Computed values

Task: estimate the PET-OMAD-S (machine-learned potential) result for Ge5Si (I-4m2).
Answer: Hill-averaged shear modulus GH 41.94 GPa, Young's modulus (Voigt–Reuss–Hill average) 104.5 GPa, elastic stiffness constant C11 131.3 GPa, elastic stiffness constant C12 26.81 GPa, elastic stiffness constant C13 48.32 GPa and elastic stiffness constant C33 107.2 GPa

Task: estimate the DFT (PBEsol) result for Al2NP (P3m1).
Answer: Hill-averaged shear modulus GH 55.41 GPa, Young's modulus (Voigt–Reuss–Hill average) 143.5 GPa, elastic stiffness constant C11 185.1 GPa, elastic stiffness constant C12 80.54 GPa, elastic stiffness constant C13 68.66 GPa and elastic stiffness constant C33 250.7 GPa

Task: estimate the DFT (PBEsol) result for stishovite (SiO₂) (P4₂/mnm).
Answer: Hill-averaged shear modulus GH 211.6 GPa, Young's modulus (Voigt–Reuss–Hill average) 511.9 GPa, elastic stiffness constant C11 424.9 GPa, elastic stiffness constant C12 200.2 GPa, elastic stiffness constant C13 184.5 GPa and elastic stiffness constant C33 716.4 GPa
Measurements on it find a shear modulus of 220 GPa (stishovite), a Young's modulus of 536.2 GPa (single crystal, Hill average of measured single-crystal constants), a C11 of 453 GPa (stishovite (rutile structure), 298 K), a C12 of 211 GPa (stishovite (rutile structure), 298 K), a C13 of 204 GPa (stishovite, Brillouin scattering) and a C33 of 776 GPa (stishovite (rutile structure), 298 K).

Task: estimate the MACE-MPA-0 (machine-learned potential) result for Cu₆RhAl (P-6m2).
Answer: Hill-averaged shear modulus GH 43.34 GPa, Young's modulus (Voigt–Reuss–Hill average) 118.1 GPa, elastic stiffness constant C11 199.5 GPa, elastic stiffness constant C12 132.2 GPa, elastic stiffness constant C13 92.56 GPa and elastic stiffness constant C33 255.9 GPa

Task: estimate the MACE-MPA-0 (machine-learned potential) result for NbCo2Al (P4/mmm).
Answer: Hill-averaged shear modulus GH 87.22 GPa, Young's modulus (Voigt–Reuss–Hill average) 228.7 GPa, elastic stiffness constant C11 299.1 GPa, elastic stiffness constant C12 116.7 GPa, elastic stiffness constant C13 164.3 GPa and elastic stiffness constant C33 350.1 GPa

Task: estimate the SevenNet-l3i5 (machine-learned potential) result for 3R-AlCuO₂.
Answer: Hill-averaged shear modulus GH 72.28 GPa, Young's modulus (Voigt–Reuss–Hill average) 190.2 GPa, elastic stiffness constant C11 276.6 GPa, elastic stiffness constant C12 79.30 GPa, elastic stiffness constant C13 95.03 GPa and elastic stiffness constant C33 518.9 GPa

Task: estimate the DFT (PBEsol) result for Ga₂PSb (P-4m2).
Answer: Hill-averaged shear modulus GH 38.67 GPa, Young's modulus (Voigt–Reuss–Hill average) 96.74 GPa, elastic stiffness constant C11 122.6 GPa, elastic stiffness constant C12 25.61 GPa, elastic stiffness constant C13 45.58 GPa and elastic stiffness constant C33 103.8 GPa

Q: What does PET-OMAD-S (machine-learned potential) give for Cd₂STe (R3m)?
A: The Hill-averaged shear modulus GH is 13.21 GPa, the Young's modulus (Voigt–Reuss–Hill average) is 36.24 GPa, the elastic stiffness constant C11 is 70.86 GPa, the elastic stiffness constant C12 is 36.19 GPa, the elastic stiffness constant C13 is 32.46 GPa and the elastic stiffness constant C33 is 79.86 GPa.